{"formula": "cubic HfP", "sg": "No. 225", "case": "(0 0 1) slab, film 7.9 angstroms in thickness", "xc": "PET-OMAD-S (machine-learned potential)", "E_surf [J/m²]": 0.78}
{"formula": "monoclinic CuNbO₃", "sg": "No. 12", "case": "(1 0 0) slab, film 5.1 angstroms in thickness", "xc": "hybrid DFT (HSE06)", "calculated minimum vertical band gap [eV]": 3.102, "measured": "bulk CuNbO3 (Pc): band gap 1.57 eV (powder, diffuse reflectance)"}
{"formula": "monoclinic Ti₄Ni₄PtGeSi₂", "sg": "No. 6", "xc": "DFT-PBE", "ΔE_mix vs. P21/m Ti₂Ni₂GeSi and P21/m Ti₂Ni₂PtSi [meV atom⁻¹]": 17.50}
{"formula": "orthorhombic MoPt₂", "sg": "No. 71", "case": "(0 0 1) slab, film 8.3 angstroms in thickness", "xc": "optB88-vdW", "work function Φ [eV]": 5.66}
{"formula": "MgSbSe3", "case": "sheet", "xc": "DFT-PBE", "a [Å]": 6.746, "average nearest-neighbor distance ⟨d_NN⟩ [Å]": 2.579, "distance between the outermost atomic planes [Å]": 3.639, "mean Se–neighbor distance (3 nearest neighbors) [Å]": 2.713}
{"formula": "Ag", "case": "(0 0 1) slab, film 6.1 angstroms in thickness", "xc": "DFT-PBEsol", "work function Φ [eV]": 4.49, "measured": "work function 4.64 eV (fcc, single crystal, (001) face)"}
{"formula": "khatyrkite (Al₂Cu)", "case": "(1 0 1) slab, film 9.5 angstroms in thickness", "xc": "DFT-PBE", "electronic DOS in a window of about ±0.2 eV centered on the Fermi energy [states/eV per atom]": 0.403}
{"formula": "WSeTe", "sg": "P-3m1", "case": "sheet, 3 layers", "xc": "DFT (r2SCAN)", "remark": "doubtful", "electron affinity χ [eV]": 3.88}
{"formula": "orthorhombic GeSiO₄", "sg": "No. 65", "xc": "DFT-PBE", "a [Å]": 6.129, "unit-cell parameter b [Å]": 6.203, "c-axis lattice parameter [Å]": 2.798, "theoretical density [g/cm³]": 5.142, "average nearest-neighbor distance ⟨d_NN⟩ [Å]": 1.823, "min. internuclear distance [Å]": 1.808}
{"formula": "GaAlSb2", "sg": "Cm", "xc": "DFT-PBE", "softest optical mode frequency at q = 0 (negative if unstable) [cm-1]": 52.94}
{"formula": "rhombohedral HfSSe", "sg": "No. 160", "case": "Br-for-Se substitution (Br_{Se}) (site 2 of 2), 1/8 substitution", "xc": "DFT-PBE", "a [Å]": 7.507, "c-axis lattice parameter [Å]": 18.18, "⟨d⟩ from the doped site to its 3 NNs [Å]": 2.808, "ΔV/V (per-atom volumes) [%]": -0.444}
{"formula": "trigonal Ga₂TeSe", "sg": "No. 156", "case": "two-dimensional (2D) nanosheet, number of layers: 2", "xc": "DFT (LDA)", "calculated bandgap [eV]": 0.78, "measured": "GaTe0.5Se0.5 (alloy, monoclinic, C2/m): band gap 1.8 eV (nanostructure, photoluminescence)"}
{"formula": "rhombohedral HfTaC₂", "sg": "No. 166", "case": "neutral Ta vacancy (V_{Ta}), 32-atom supercell, referenced to the pure elements", "xc": "WC", "remark": "doubtful: it includes the strain energy of another functional's geometry", "formation energy E_f [eV]": 6.22}
{"formula": "CaMgGe2Si2", "sg": "R3m", "case": "(11-20) surface, 7.7 Å film", "xc": "DFT (r2SCAN)", "remark": "doubtful: it includes the strain energy of another functional's geometry", "E_surf [J/m²]": 0.93}
{"formula": "orthorhombic PtNiSi₂", "sg": "No. 31", "case": "Fe-for-Pt substitution (Fe_{Pt}), x_Fe = 25%", "xc": "DFT-PBE", "electronic DOS in a window of about ±0.4 eV centered on the Fermi energy [states/eV per atom]": 0.314}
{"formula": "Ga4PAs3", "sg": "Pmm2", "case": "neutral As-on-P antisite, 32-atom cell, from the pure elements", "xc": "DFT (r2SCAN)", "remark": "doubtful: it includes the strain energy of another functional's geometry", "formation energy E_f [eV]": 0.11}